First-principles data

Task: estimate the HSE06 result for WCo2Cu intermetallic (I4/mmm) (remark: doubtful: a missing or small moment may come from starting with too little spin, or none).
Answer: volume 11.6 A^3/atom

Task: estimate the r²SCAN result for 2H-Au (-0.5% uniaxial strain along [11-20]) (remark: doubtful: the k-mesh, or the interpolation on it, may be too coarse).
Answer: strain energy 0.215 meV per atom and uniaxial stress (tension positive) -0.781 GPa

Q: What does PET-MAD-S 1.6 (machine-learned potential) give for B8 MgO?
A: The volume is 9.4 A^3/atom.
In the lab, MgO (Fm-3m) shows a volume of 9.33 Å³/atom (298 K, diffraction).

Q: What does rMS-RPBEl give for Hf2VPt intermetallic (Fm-3m)?
A: The volume is 17.6 A^3/atom.

Q: What does PBEsol give for Sb2Ti4O11 (C2/m) (remark: doubtful)?
A: The hole effective mass m_h* harmonically averaged over directions is 2.603 m_e.

Task: estimate the TPSSh result for SiC2N4 (Pn-3m).
Answer: volume 21.0 A^3/atom

Task: estimate the r²SCAN result for SrO3 (Aea2) (+3% shear strain between [100] and [010]).
Answer: calculated VBM–CBM gap 2.88 eV

Q: What does HSE06 give for KGa2F7 (potassium gallium fluoride) (Cmmm) (on the lattice of KSc2F7)?
A: The calculated VBM–CBM gap is 5.16 eV.

Q: What does HSE06 give for V3SnO8 (vanadium tin oxide) (Immm)?
A: The ΔH_f is -2.33 eV/atom.

Q: What does HSE06 give for RbOsF6 (rubidium osmium fluoride) (R-3) (on the lattice of KOsF6)?
A: The calculated VBM–CBM gap is 3.64 eV.

Task: estimate the LDA result for Cd2NH (R-3m).
Answer: density of states within about 0.2 eV of the Fermi energy 0.270 states/eV per atom, mean magnitude of the group velocity on the Fermi surface 3.342 10⁵ m/s, stiffness matrix element C11 131.1 GPa, stiffness matrix element C12 96.82 GPa, stiffness matrix element C13 55.72 GPa and stiffness matrix element C33 84.56 GPa

Q: What does HSE06 give for HfScSi (hafnium scandium silicide) (Ima2)?
A: The ΔH_f is -0.65 eV/atom.

Task: estimate the r2SCAN50 result for InGa2Al3Sb6 (indium gallium aluminum antimonide) (P3m1) (+2% biaxial strain in the (11-20) plane, other dimensions held).
Answer: calculated VBM–CBM gap 2.53 eV

Task: estimate the HSE06 result for MnAg2SnTe4 (I-42m).
Answer: largest on-site spin moment 4.648 Bohr magnetons

Task: estimate the PBEsol result for Zr5Sn intermetallic (Cmmm) (remark: without LO-TO splitting).
Answer: maximum zone-center phonon frequency (no LO-TO splitting) 199 cm^-1

Q: What does r²SCAN give for Sc3GaN4 (scandium gallium nitride) (Pmmm) (+1.6% biaxial strain in the (010) plane)?
A: The calculated VBM–CBM gap is 0.91 eV.

Task: estimate the r²SCAN result for Sc4AsSbPBi (P2/m).
Answer: theoretical density 5.553 g/cm^3, mean nearest-neighbour (NN) spacing 2.824 Å, lattice parameter a 6.969 Å, cell parameter along the b axis 4.022 Å, lattice constant c 6.979 Å and β angle of the conventional unit cell 109.5 degrees

Task: estimate the HSE06+D3(BJ) result for Sb2SSe2 (C2/m).
Answer: ΔH_f -0.27 eV/atom

Task: estimate the LDA result for Sc2GeS4 (R-3m) (remark: without LO-TO splitting).
Answer: maximum zone-center phonon frequency (no LO-TO splitting) 383 cm^-1

Task: estimate the PET-OMAD-S (machine-learned potential) result for MoN2 (P63/mmc) (-1.2% uniaxial strain along [11-20]).
Answer: volume 9.2 A^3/atom

Q: What does PET-OMAD-S (machine-learned potential) give for BeZn4Se5 (beryllium zinc selenide) (R3m)?
A: The ΔH_f is -0.68 eV/atom.

Q: What does r2SCAN+D3(BJ)-ATM give for Rb2CdF4 (rubidium cadmium fluoride) (I4/mmm) (remark: without LO-TO splitting)?
A: The maximum zone-center phonon frequency (no LO-TO splitting) is 440 cm^-1.

Task: estimate the PBEsol result for Na2Tl2Se5S (Cm).
Answer: average S nearest-neighbor distance 2.295 Å and average Se nearest-neighbor distance 2.379 Å

Task: estimate the PET-OMat-S (machine-learned potential) result for AuNiSn4 intermetallic (P4/mmm).
Answer: volume 23.5 A^3/atom

Task: estimate the r2SCAN+rVV10 result for Sn2PtS3Se3 (Cm) (+2% biaxial strain in the (001) plane).
Answer: longest Sn–neighbour distance in the first coordination sphere 2.708 Å and perpendicular strain ε_⊥ along the (001) normal -2.603 %

Task: estimate the SevenNet-0+D3(BJ) (machine-learned potential) result for KRbHgTe (potassium rubidium mercury telluride) (F-43m).
Answer: volume 36.2 A^3/atom

Q: What does r²SCAN give for TaRuIrCo intermetallic (Pmmm)?
A: The volume is 13.8 A^3/atom.

Q: What does HSE06 give for PbS2 (Pnnm) (on the lattice of PbSe2)?
A: The calculated VBM–CBM gap is 1.57 eV.

Q: What does rVV10 give for W2O2I5Br3 (P1)?
A: The ΔH_f is -1.06 eV/atom.

Task: estimate the BLYP result for damiaoite (PtIn2) (-1.2% biaxial strain in the (111) plane).
Answer: density of states within about 0.2 eV of the Fermi energy 0.462 states/eV per atom, mean magnitude of the group velocity on the Fermi surface 9.319 10⁵ m/s, strain energy 1.931 meV per atom and mean in-plane normal stress in the tension-positive convention -1.131 GPa

Task: estimate the r²SCAN result for Hf2TaNbC4 (hafnium tantalum niobium carbide) (P2/m).
Answer: bulk resistivity at room temperature 19.9 μΩ cm

Task: estimate the r2SCAN+D3(BJ) result for ZrRh2Cu intermetallic (Fm-3m).
Answer: density of states within about 0.2 eV of the Fermi energy 0.823 states/eV per atom and mean magnitude of the group velocity on the Fermi surface 2.971 10⁵ m/s